DFT results

## FeCoPt (space group C2/m)
MACE-MPA-0 (machine-learned potential) results
shear modulus (Hill average): 74.77 GPa
Young's modulus (Hill average): 199.5 GPa
Poisson's ratio (Hill average): 0.334
longitudinal speed of sound in a polycrystal: 4.814 km/s
transverse speed of sound in a polycrystal: 2.403 km/s
elastic Debye temperature: 339.2 K

## BSbO4 (space group P6422)
GGA-PBE results
volume: 14.9 Å³/atom

## ordered Hf0.5Ti0.5N (space group Pmmn, orthorhombic), using the HfZrN2 cell parameters
GGA-PBE results
mean distance to the nearest neighbour: 2.276 Å
mean distance from the Ti site to its 6 nearest neighbours: 2.274 Å

## wurtzite Si0.5Ge0.5, uniaxial [11-20] strain of +2.4%
Tersoff (force field) results
energy relative to the unstrained cell: 5.518 meV/atom
uniaxial stress, positive in tension: 3.486 GPa

## InGaSeTe (space group R3m, rhombohedral), (0001) biaxial strain, ε_∥ = +1.5%, ε_⊥ = 0
B3LYP results
remark: doubtful: the step to a band edge, which was taken from another method's bands, may not hold here
theoretical band gap: 0.39 eV

## PbTi2SnO6 (space group P4/mmm, tetragonal), at 12 GPa
GGA-PBE results
lattice constant a: 3.879 Å
lattice constant c: 7.757 Å
density: 7.366 g/cm³
mean distance to the nearest neighbour: 2.097 Å
shortest distance from Sn to its first shell of neighbours: 2.728 Å
longest distance from Sn to its first shell of neighbours: 2.743 Å

## LuScTi2O7 (space group C2/c)
GGA-PBE results
remark: doubtful: it includes the strain energy of another functional's geometry
energy of formation: -3.31 eV/atom

## NaCl-type AgCl, +1% (001) biaxial strain
GGA-PBE results
static permittivity: 16.6
measured: unstrained AgCl (cerargyrite, Fm-3m): static permittivity = 12.3

## Ta6ZrSiC4 (space group P-6m2), on the lattice of Ta6AlSiC4
GGA-PBE results
density of states within about 0.4 eV of the Fermi level: 0.516 states/eV per atom

## WC-type MoN (space group P-6m2, hexagonal), +3% (0001) biaxial strain
GGA-PBEsol results
lattice constant a: 2.931 Å
lattice constant c: 2.777 Å
density: 8.836 g/cm³
mean distance to the nearest neighbour: 2.189 Å
shortest distance from N to its first shell of neighbours: 2.189 Å
longest distance from N to its first shell of neighbours: 2.189 Å
measured: unstrained MoN (Bh (WC type), P-6m2): a = 2.86, c = 2.8 Å; unstrained MoN (hexagonal): density = 9.2 g/cm³ (298 K)

## CsCl-type ZnLa (space group Pm-3m, cubic)
PET-OMat-S (machine-learned potential) results
bulk modulus: 44 GPa

## PtS2 (space group P-3m1, trigonal), uniaxial [1-100] strain of +0.8%
PET-MAD-S 1.6+D3(BJ) (machine-learned potential) results
remark: doubtful: it relaxed to a cell whose proportions differ from the given one's by over 8%
volume: 18.6 Å³/atom
measured: unstrained PtS2 (P-3m1): volume = 18.26 Å³/atom (diffraction)

## Co5Ni2SiGe3 (space group P-6m2, hexagonal), at 12 GPa
WC results
net moment: 0.16 μB/atom

## ordered Nb0.5Ta0.5C (space group R3m, rhombohedral)
rVV10 results
density of states within about 0.2 eV of the Fermi level: 0.421 states/eV per atom
mean Fermi velocity: 5.427 10⁵ m/s

## HfZr2SiN4 (space group Pmm2, orthorhombic)
r²SCAN results
energy of formation: -1.35 eV/atom

## PtCoSi2 (space group Pmc21), +2.4% uniaxial strain along [100], other dimensions held
GGA-PBE results
density of states within about 0.2 eV of the Fermi level: 0.209 states/eV per atom
uniaxial stress, positive in tension: 5.575 GPa

## HfTaNb2N4 (space group C2/m, monoclinic), uniaxial [100] strain of -2%
GGA-PBE results
lattice constant a: 10.20 Å
lattice constant b: 3.163 Å
lattice constant c: 5.531 Å
density: 11.35 g/cm³
mean distance to the nearest neighbour: 2.184 Å
shortest distance from N to its first shell of neighbours: 2.157 Å

## In6Se5S, sheet, -1% biaxial strain in its plane
r²SCAN results
mean electron mass: 0.21 m_e

## Fe3Ag (space group Pm-3m, cubic)
EAM (force field) results
lowest optical phonon at the zone centre (negative if imaginary): 124.8 cm⁻¹

## ordered Sn0.5Si0.5O2 (space group I-4, tetragonal)
MACE-MPA-0+D3(BJ) (machine-learned potential) results
elastic constant C44: 15.98 GPa
Poisson's ratio (Hill average): 0.242
longitudinal speed of sound in a polycrystal: 3.710 km/s
transverse speed of sound in a polycrystal: 2.165 km/s
elastic Debye temperature: 274.0 K

## TiGaSb (space group Fdd2, orthorhombic)
GGA-PBEsol results
longest distance from Ti to its first shell of neighbours: 3.462 Å

## ordered Sc0.75In0.25N (space group R-3m, rhombohedral), -2% (0001) biaxial strain
GGA-PBEsol results
volume: 11.2 Å³/atom

## NiAl2 (space group P21/m), +3.38% shear strain between [100] and [010]
GGA-PBE results
density of states within about 0.2 eV of the Fermi level: 0.444 states/eV per atom
energy relative to the unstrained cell: 0.919 meV/atom
shear stress: 0.701 GPa

## beta-CsCl, at 2 GPa
DFT-LDA results
theoretical smallest direct gap: 4.837 eV
measured: CsCl (Pm-3m) at ambient pressure: band gap = 8.4 eV (approximate, exciton absorption not clearly separated, optical absorption)